First-principles data

| Crystal | Symmetry | Case | Functional | Bulk modulus [GPa] | measured |
|---|---|---|---|---|---|
| triclinic C2H9N5S7 | P-1, triclinic | - | rVV10 | 16 | - |
| SrCaFeGeO6 | F-43m | - | CHGNet 0.3.0 (machine-learned potential) | 146 | - |
| monoclinic Be2Si2P3Bi | C2, monoclinic | - | PBEsol | 83 | - |
| tetragonal Ti3Mo5 | P4/mmm, tetragonal | using the Ti3Co5 cell parameters | r2SCAN | 407 | - |
| Rb2GeH5F | I4mm | - | PET-MAD-S 1.6 (machine-learned potential) | 17 | - |
| tetragonal In2Ga2PSb3 | P-4m2, tetragonal | - | r2SCAN | 53 | - |
| monoclinic In2Se5 | Cc, monoclinic | - | MACE-MPA-0+D3(BJ) (machine-learned potential) | 22 | - |
| orthorhombic ZrAl2N | Cmmm, orthorhombic | using the ZrTi2N cell parameters | PBEsol | 109 | - |
| tetragonal PbS | I4/mmm, tetragonal | - | LDA | 65 | PbS (alpha, rock salt (B1), Fm-3m): bulk modulus = 51 GPa (angle-dispersive powder XRD in DAC) |
| SnSb3 | R-3m | - | r2SCAN | 28 | - |
| hexagonal Li3Y3AgCuZn | P-6, hexagonal | - | PET-OMat-S (machine-learned potential) | 42 | - |
| tetragonal MnPtPd2 | P4/mmm, tetragonal | - | PBEsol | 203 | - |
| orthorhombic TaRuSi | Pnma, orthorhombic | - | PET-OMat-S (machine-learned potential) | 227 | - |
| hexagonal TiW2 | P6_3/mmc, hexagonal | - | PBEsol | 228 | - |
| Ca2CrAs3 | P-1 | - | r2SCAN | 45 | - |
| cubic TiMnRhGe | F-43m, cubic | - | LDA | 244 | - |
| rhombohedral InBi2Se4 | R-3m, rhombohedral | - | GFN1-xTB (tight binding) | 51 | - |
| orthorhombic Cd2HgS3 | Imm2, orthorhombic | - | GAM | 46 | - |
| TaRh | P21/m | - | r2SCAN | 244 | - |
| BaVO2H | P4/mmm | - | PBEsol | 129 | - |
| TaNbNiAl5 | Pmm2 | - | HSE06 | 143 | - |
| orthorhombic CsRbNa4As2 | Pmm2, orthorhombic | - | MACE-MPA-0 (machine-learned potential) | 15 | - |
| LaAsO4 | I41/amd | on the lattice of LaVO4 | MACE-MPA-0 (machine-learned potential) | 102 | - |
| La2PtAu | Pmc21 | - | PET-OMat-S (machine-learned potential) | 75 | - |